Simulation summary

r2SCAN+rVV10 predicts that 1T-tantalum disulfide (space group No. 164) has a density of states within about 0.2 eV of the Fermi level of 0.498 states/eV per atom and a mean Fermi velocity of 5.340 10⁵ m/s.
SevenNet-l3i5 (machine-learned potential) gives cubic perovskite calcium stannate a volume of 13.4 Å³ per atom. Measurements on it find a volume of 12.28 Å³/atom (diffraction).
MACE-MPA-0 (machine-learned potential) predicts that MnFe2Co intermetallic (space group No. 166) (uniaxially strained by +1% along [11-20]) has a volume of 11.2 Å³ per atom.
DFT (PBE) predicts that monoclinic triiron tetraselenide (FM state) has a lattice constant a of 12.31 Å, a lattice constant b of 3.420 Å, a lattice constant c of 6.092 Å, a density of 7.009 g/cm³, a mean distance to the nearest neighbour of 2.393 Å and a β of the conventional cell of 116.7 °. In the lab, Fe3Se4 (C2/m) shows b = 3.54 Å (diffraction, on the paper's own axes). In the lab, Fe3Se4 (monoclinic, pseudo NiAs type, C2/m) shows a density of 6.52 g/cm³ (powder, 293 K, X-ray density from cell, neutron diffraction).
DFT (PBE) gives CoCu3 intermetallic (space group No. 166) a formation energy of 0.08 eV per atom.
r2SCAN meta-GGA predicts that PbVN2F2 (space group No. 6) (at the lattice parameters of HfVN2F2) has a density of states within about 0.2 eV of the Fermi level of 0.365 states/eV per atom.
GFN1-xTB (tight binding) gives ordered AlP0.6As0.2Sb0.2 (space group No. 160) (remark: without LO-TO splitting) a highest zone-center phonon of 422 cm⁻¹.
DFT (PBE) predicts that WMo6C7 (tungsten molybdenum carbide) (space group No. 8) has a lattice constant a of 7.590 Å, a lattice constant b of 2.917 Å, a lattice constant c of 13.21 Å, a density of 9.587 g/cm³, a mean distance to the nearest neighbour of 2.198 Å and a β of the conventional cell of 91.78 °.
r2SCAN meta-GGA gives magnesium metasilicate ilmenite ((0001) in-plane biaxial strain of -1.5%) a lattice constant a of 4.660 Å, a lattice constant c of 13.63 Å, a density of 3.904 g/cm³, a mean distance to the nearest neighbour of 1.795 Å, a shortest distance from Mg to its first shell of neighbours of 1.974 Å and a longest distance from Mg to its first shell of neighbours of 2.147 Å. Experimentally, unstrained MgSiO3 (ilmenite type, R-3) has a = 4.728, c = 13.559 Å and a density of 3.81 g/cm³ (from unit cell).
DFT (PBEsol) gives Pb3In2O5F2 (space group No. 139) a hole mass (harmonic mean over directions) of 0.762 m_e.
PET-OMat-S (machine-learned potential) gives GaNbCGe (space group No. 156) (under 1.5 GPa) a volume of 16.3 Å³ per atom.
SCAN gives W3MoGe2Si6 (space group C2/m) (-2% biaxial strain in the (100) plane) a density of states within about 0.4 eV of the Fermi level of 0.120 states/eV per atom.